{"formula": "MnPt2Zn8", "sg": "Immm", "case": "(010) surface, 10.5 Å thick layer", "xc": "HISS", "remark": "not the ground state; doubtful: it includes the strain energy of another functional's geometry", "γ_surf [J m-2]": 0.8}
{"formula": "CaIn3", "sg": "P63/mmc", "case": "Hf substituting for Ca, 1 in 6", "xc": "HSE12s", "D(E) averaged from about 0.4 eV below to about 0.4 eV above E_F [states/eV per atom]": 0.425}
{"formula": "Mg2SiO4 (dimagnesium silicate)", "sg": "Fddd", "case": "(010) surface, 4.7 Å thick layer", "xc": "optB88-vdW", "ionisation energy [eV]": 7.5}
{"formula": "Ni5O8", "sg": "R-3m", "case": "Cl substituting for O (3-fold site), 1 in 16", "xc": "GGA-PBEsol", "remark": "doubtful: the cells may be in different spin or electronic states, so their differences needn't come from the stated change", "D(E) averaged from about 0.4 eV below to about 0.4 eV above E_F [states/eV per atom]": 0.519, "near-E_F spin polarization [%]": 17.65, "total magnetization of the cell [μ_B]": 4.855, "max. atomic spin moment m_s [μ_B]": 1.427}
{"formula": "LaFeIrSi2", "sg": "I-4m2", "xc": "r²SCAN+rVV10", "volume per atom [Å³ per atom]": 17}
{"formula": "MgRuCoSi", "sg": "F-43m", "case": "neutral Co_Ru, 32 atoms per supercell", "xc": "r²SCAN", "mean outward displacement of first-shell atoms from the defect site [Å]": -0.026, "maximum host-atom displacement [Å]": 0.053}
{"formula": "Sr3AsBi", "sg": "Pmmn", "case": "(100) surface, 7.2 Å thick layer", "xc": "r²SCAN", "computed energy gap [eV]": 0.3}
{"formula": "RbKBi2O4", "sg": "C2", "case": "(100) surface, 13.1 Å film", "xc": "GGA-PBEsol", "ionisation energy [eV]": 5.0}
{"formula": "RbK2Bi", "sg": "P-6m2", "case": "Na_K (next to 3 Bi and 6 K), 1 in every 12 substituted", "xc": "BLYP", "remark": "doubtful: it includes the strain energy of another functional's geometry", "substitution energy [eV]": 0.0}
{"formula": "rhombohedral chromic iodide", "lab value": "a = 6.867, c = 19.807 Å (diffraction); CrI3 (phase not stated): density = 5.32 g/cm³ (298 K)", "xc": "rVV10", "a [Å]": 6.949, "lattice constant c [Å]": 19.74, "density [g/cm³]": 5.223, "average nearest-neighbor distance ⟨d_NN⟩ [Å]": 2.757, "average interlayer spacing [Å]": 6.579}
{"formula": "Ti4Zr2C5", "sg": "R-3m", "xc": "MGGAC", "D(E) averaged from about 0.4 eV below to about 0.4 eV above E_F [states/eV per atom]": 0.460}
{"formula": "Ta2Pd3", "sg": "I4/mmm", "case": "(110) surface, 7.9 Å thick layer", "xc": "HSEsol", "remark": "doubtful: it includes the strain energy of another functional's geometry", "γ_surf [J m-2]": 2.5}
{"formula": "LaGa2Ge2", "sg": "P-3m1", "case": "(11-20) surface, 6.6 Å film", "xc": "GGA-PBEsol", "D(E) averaged from about 0.2 eV below to about 0.2 eV above E_F [states/eV per atom]": 0.308}
{"formula": "HfZrCu3", "sg": "Cmcm", "case": "(010) surface, 12.6 Å film", "xc": "LDA+SOC", "D(E) averaged from about 0.2 eV below to about 0.2 eV above E_F [states/eV per atom]": 0.595}
{"formula": "calcium metagermanate perovskite", "sg": "Pnma", "case": "(001) surface, 5.3 Å thick layer", "xc": "HISS", "computed energy gap [eV]": 5.0}
{"formula": "SrPbO2", "sg": "P4/mmm", "xc": "HSE", "remark": "doubtful: it includes the strain energy of another functional's geometry", "ΔH_mix relative to SrO (Fm-3m) and PbO (Fm-3m) [meV atom⁻¹]": -48.37}